Compound; Space group; measured; Functional; Remark; Highest mode slope [cm-1/GPa]; Highest mode Gruneisen parameter; Least Gruneisen parameter of modes from 50 cm-1; Bulk modulus [GPa]
Al3CuAs2Se2; P-4m2, tetragonal; -; r²SCAN; -; 5.1; 0.94; -1.0; 74
Mn2Al3; P4132; -; r²SCAN; -; 7.0; 1.65; 1.0; 84
4H-silicon carbide; -; bulk modulus = 220 GPa (4H, 300 K, adiabatic, from measured elastic constants); r²SCAN; -; 4.4; 1.07; -0.04; 228
NbTiCrO6; P42nm, tetragonal; -; r2SCAN+U; -; 4.4; 1.21; -5.2; 226
Fe5Si3; P63/mcm; bulk modulus = 172 GPa (Synchrotron XRD to 96 GPa); r²SCAN; In frozen waves, with the same functional and other k-points, the mode nearest to the one at 12i cm⁻¹ lies at 99, so that frequency is doubtful; 4.7; 1.80; 1.1; 182
Sc3RhC4; Immm; -; r²SCAN; -; 3.7; 0.62; 0.61; 187
L12 AlCu3; Pm-3m, cubic; -; r²SCAN; -; 4.0; 1.97; 1.97; 151
Ga2Ti6O; Fm-3m, cubic; -; r²SCAN; -; 6.7; 1.97; 0.8; 146
Nb2InC MAX phase; P63/mmc; -; r²SCAN; -; 4.0; 1.08; 1.08; 169
wurtzite CdTe; P63mc; CdTe (zincblende, F-43m): bulk modulus = 42 GPa; r2SCAN+rVV10; -; 6.3; 1.80; 0.7; 42
Sr3CdIrO6; R-3c; -; r²SCAN; -; 4.8; 0.92; 0.67; 115
NiTaP; Pnma, orthorhombic; -; r²SCAN; -; 2.7; 1.56; 1.5; 247
PrMn2Si2; I4/mmm; -; r²SCAN; -; 6.2; 1.63; 1.1; 90
Cu2BaO3; Cmmm, orthorhombic; -; r²SCAN; -; 4.3; 0.61; -0.4; 85
PdSc; Pm-3m, cubic; -; r²SCAN; -; 3.4; 2.60; 2.6; 121
Al4CoLa; Pmma, orthorhombic; -; r²SCAN; -; 5.1; 1.01; 0.88; 88
Y3CuGeS7; P63; -; r²SCAN; -; 9.7; 1.42; -0.35; 63
cubic HfO2; Fm-3m; HfO2 (PbCl2 type, Pnma): bulk modulus = 340 GPa; r²SCAN; -; 3.2; 1.47; 1.47; 271
GaHg2AgS4; I-42m, tetragonal; -; r²SCAN; -; 8.3; 1.56; 0.5; 63
tau4-Al3FeSi2; Pbcn, orthorhombic; -; r²SCAN; -; 5.1; 1.31; 0.5; 125
CdI2-type magnesium iodide; P-3m1, trigonal; -; r2SCAN+rVV10; -; 5.9; 0.37; 0.37; 16
BeCu2SiTe4; I-42m, tetragonal; -; r2SCAN+rVV10; -; 11.2; 1.48; -1.0; 62
Rh2TbGe2; I4/mmm, tetragonal; -; r²SCAN; -; 4.8; 2.56; 1.3; 145
Ga3IrEu2; P63/mmc, hexagonal; -; r²SCAN; -; 3.5; 1.24; 0.5; 77